First-principles data

In experiments on SiO2 (MFI zeolite, Pnma), the static permittivity is 2.7 (pure-silica zeolite, polycrystalline in situ film). At the GGA-PBEsol level, SiO2 in Pnma shows a static dielectric constant of 9. At the PET-OMAD-S+D3(BJ) (machine-learned potential) level, Li3VTe4 in P-43m shows a lowest optical phonon at the zone centre (negative if imaginary) of -31.28 cm⁻¹. According to GW (G0W0@PBEsol), MgHg2Cd2S5 in Imm2 (keeping the MgHg2Zn2S5 lattice) has a calculated smallest direct gap of 1.386 eV. According to r²SCAN, NaCaLuH6 in P-6 (at 2.5 GPa) has a volume of 10 Å³ per atom. At the GGA-PBEsol level, BaCaAuSb in F-43m (remark: without LO-TO splitting) shows a highest zone-center phonon of 132 cm⁻¹. According to HSE03+SOC, La2C in P-3m1 (on the lattice of Y2C) has a calculated band gap of 0.0 eV. Experiment gives unstrained AgGaO2 (3-layer polytype, R-3m) a highest zone-centre phonon of 674 cm⁻¹ (powder, Raman). At the r²SCAN level, 3R-AgGaO2 (-1% strain applied along the [0001] axis) (remark: without LO-TO splitting) shows a highest zone-center phonon of 681 cm⁻¹. According to HSE, RuPtAl2 in Pmmm (remark: without LO-TO splitting) has a highest zone-center phonon of 425 cm⁻¹.